First-principles data

Sn2CdHgBa4 (R-3m), (10-10) surface plane, film 6.9 angstroms in thickness
functional: DFT (PBE)
work function: 2.7 eV

gallium bismuthide (GaBi) (P4/nmm), (100) surface plane, film 11.7 angstroms in thickness
functional: MS2
work function: 4.2 eV

Mo3TaSe8 (Cm), two-dimensional (2D) nanosheet, 1 layer thick
functional: r2SCAN+SOC
work function: 5.4 eV

SnGeBi4Te8 (Cm), two-dimensional (2D) nanosheet, thickness of 2 layers
functional: PBE+D3(BJ)
remark: doubtful
work function: 5.1 eV

layered MoLiO2 (R-3m), (11-20) surface plane, film 6.9 angstroms in thickness
functional: DFT (PBE)
work function: 3.4 eV

MoNbAs2 (P21/m), (010) surface plane, film 5.2 angstroms in thickness
functional: DFT (PBE)
work function: 4.4 eV

NiCoGeSi (Pmc21), (010) surface plane, film 5.8 angstroms in thickness
functional: DFT (PBE)
work function: 4.3 eV

niobium diselenide (NbSe2) (R-3m), two-dimensional (2D) nanosheet, thickness of 4 layers
functional: optB88-vdW
work function: 5.2 eV
experiment: NbSe2 (P63/mmc): work function = 5.9 eV

Ta4ZrC5 (C2/m), (100) surface plane, film 13.7 angstroms in thickness
functional: r2SCAN meta-GGA
work function: 4.5 eV
experiment: Ta0.8Zr0.2C (alloy): work function = 4.01 eV (polycrystal, 1800 K, effective work function for A = 120 A/cm2/K2, vacuum hot-pressed, thermionic emission)

dititanium carbide (Ti2C) (R-3m), (11-20) surface plane, film 7.7 angstroms in thickness
functional: PW91
work function: 3.1 eV

D019 SnNi3, (0001) surface plane, film 10.5 angstroms in thickness
functional: DFT (PBEsol)
work function: 4.8 eV

NbHf3C4 (R-3m), (11-20) surface plane, film 8.1 angstroms in thickness
functional: r2SCAN meta-GGA
work function: 3.6 eV

NbZn3, (111) film, about 9 Å thick
functional: AM05
work function: 4.2 eV

MgTe3 (P-421m), (100) surface plane, film 15.5 angstroms in thickness
functional: rVV10
remark: doubtful: the cells may differ in a second way, such as a distortion that only some of them made, so their differences needn't come from the stated change
work function: 5.0 eV

ReSTe (F-43m), (001) surface plane, film 10.0 angstroms in thickness
functional: DFT (PBE)
work function: 4.6 eV

In2BP2As (I-4m2), (100) surface plane, film 7.6 angstroms in thickness
functional: DFT (PBE)
work function: 4.5 eV